PET-OMat-S (machine-learned potential) predicts that wurtzite GaP (P6_3mc) ((10-10) in-plane biaxial strain of +1.5%) has an energy relative to the unstrained cell of 4.866 meV/atom and a mean in-plane stress, positive in tension of 2.441 GPa.
optB88-vdW gives Pb3Si5 (Pmm2) a volume of 27.6 Å³ per atom.
HSE03 gives Ag5Pd (R32) a density of states within about 0.2 eV of the Fermi level of 0.241 states/eV per atom.
DFT (LDA) gives Mn3Ir (Pm-3m) a density of states within about 0.2 eV of the Fermi level of 1.403 states/eV per atom, a mean Fermi velocity of 3.336 10⁵ m/s, a largest spin moment on one atom of 0.000 μB and a spin polarisation near the Fermi level of -1.70 %. As measured, it has an ordered moment of 2.6 μB (L12 (AuCu3 type), for Mn).
DFT (LDA) gives AlSe (R3m) a volume of 23.9 Å³ per atom.
r2SCAN+rVV10 predicts that Ti2Ni2InBi (I-42d) has a hole mass (harmonic mean over directions) of 0.845 m_e.
DFT (LDA) predicts that Cd4BeSeTe4 (I-4m2) has a volume of 29.5 Å³ per atom.
DFT (PBEsol) gives wurtzite-stannite Cu2CdSiS4 (-1.5% uniaxial strain parallel to [010]) an energy relative to the unstrained cell of 1.090 meV/atom and a uniaxial stress, positive in tension of -1.237 GPa.
mBEEF predicts that ZrRh3 (R-3m) has a density of states within about 0.4 eV of the Fermi level of 0.768 states/eV per atom.
SCAN gives YAlO3 (P3m1) (-1% biaxial strain in the (0001) plane) a calculated smallest direct gap of 3.918 eV.
DFT (PBEsol) gives BaAl4 (I4/mmm) a density of 3.555 g/cm³, a mean distance to the nearest neighbour of 2.836 Å, a lattice constant a of 4.510 Å, a lattice constant c of 11.26 Å and a mean distance from the Ba site to its 16 nearest neighbours of 3.531 Å. Experimentally, it has a density of 3.54 g/cm³ (X-ray density) and a = 4.566, c = 11.278 Å (body-centred tetragonal BaAl4 type).
r2SCAN+D3(BJ)-ATM predicts that ZrOHI (R-3m) (at 4 GPa) has a volume of 15.0 Å³ per atom.
DFT (PBEsol) predicts that LiSn2I5 (C2) (+1% uniaxial strain parallel to [100]) has a calculated band gap of 1.06 eV.
DFT (PBEsol) predicts that Sc3Co6In2Ga (C2/m) has a lowest optical phonon at the zone centre (negative if imaginary) of 92.42 cm⁻¹.
GW (G₀W₀@PBE) gives Ba2SrO3 (P-3m1) a calculated band gap of 3.73 eV.
DFT (r2SCAN) predicts that SnSiO4 (Cmmm) has a lattice constant a of 6.254 Å, a lattice constant b of 6.426 Å, a lattice constant c of 2.950 Å, a density of 5.903 g/cm³, a mean distance to the nearest neighbour of 1.834 Å and a shortest distance from Sn to its first shell of neighbours of 2.016 Å.
r2SCAN+D3(BJ) predicts that Rb2Sb2STeSe2 (P1) (remark: doubtful: it includes the strain energy of another functional's geometry) has a formation energy of -0.76 eV per atom.
hybrid DFT (HSE06) gives ordered In0.5Ga0.25Al0.25As (P3m1) (remark: without LO-TO splitting) a highest zone-center phonon of 363 cm⁻¹.
DSH predicts that AlSiTe3 (C2/m) has a calculated band gap of 1.81 eV.
DFT (r2SCAN) predicts that CaAs2O6 (P-31m) has a density of 4.568 g/cm³, a mean distance to the nearest neighbour of 1.898 Å, a lattice constant a of 4.848 Å, a lattice constant c of 5.108 Å and a mean distance from the Ca site to its 6 nearest neighbours of 2.379 Å. In the lab, it shows a = 4.83, c = 5.08 Å (PbSb2O6 type).
DFT (r2SCAN) gives YBiCu2O4 (P-6m2) (superlattice with a 2 + 2 repeat) an onset of strong absorption (10 per μm) of 2.692 eV, a reflectance at 589 nm of 20.95 %, a refractive index at 589 nm of 2.687, an extinction coefficient at 589 nm of 0.045, a refractive index at 193 nm of 1.794 and an extinction coefficient at 193 nm of 1.341.
EAM (force field) predicts that MoAl3 (P63/mmc) has a volume of 17.2 Å³ per atom. As measured, MoAl3 (Cm) has a volume of 15.11 Å³/atom (diffraction).
DFT (r2SCAN) predicts that A15 Ti3Pt (under 1.5 GPa pressure) has a volume of 15.7 Å³ per atom. As measured, Ti3Pt (Pm-3n) at ambient pressure has a volume of 15.91 Å³/atom (diffraction).
DFT (PBEsol) predicts that RbScTe2 (R-3m) has a volume of 32.8 Å³ per atom.
DFT (r2SCAN) predicts that ordered NaGaSe1.5Te0.5 (C2) (remark: without LO-TO splitting) has a highest zone-center phonon of 249 cm⁻¹.
DFT (r2SCAN) predicts that Ti2GeSi2 (Immm) (in the Ti2PtSi2 lattice) has a density of states within about 0.2 eV of the Fermi level of 0.657 states/eV per atom, a Drude plasma energy (mean over directions) of 4.864 eV and a resistivity times mean free path, ρλ (mean over directions) of 10.13 10⁻¹⁶ Ω m².
optPBE-vdW predicts that Mg6TlGaN (F-43m) has a density of states within about 0.4 eV of the Fermi level of 0.393 states/eV per atom, a highest zone-centre vibration of the computed cell of 432.6 cm⁻¹ and an energy of mixing from Mg6Tl2N and Mg6Ga2N in the Fm-3m structure of 6.050 meV/atom.
hybrid DFT (HSE06) gives B2 RuAl (Pm-3m) ((110) in-plane biaxial strain of +1.5%) a volume of 13.4 Å³ per atom. Measurements on unstrained RuAl (Pm-3m) find a volume of 13.39 Å³/atom (diffraction).
DFT (r2SCAN) predicts that Hf3MoW2N6 (R32) has a formation energy of -0.92 eV per atom.
EAM (force field) predicts that ZrPtNi4 (F-43m) has a longitudinal speed of sound in a polycrystal of 4.995 km/s, a transverse speed of sound in a polycrystal of 2.481 km/s and an elastic Debye temperature of 355.5 K.
mBJ gives Sr2NF (R-3m) an electron effective mass of 0.72 electron masses.
DFT (r2SCAN) predicts that MgPd2Cu (Fm-3m) has a lattice constant a of 6.104 Å, a density of 8.781 g/cm³ and a mean distance to the nearest neighbour of 2.643 Å.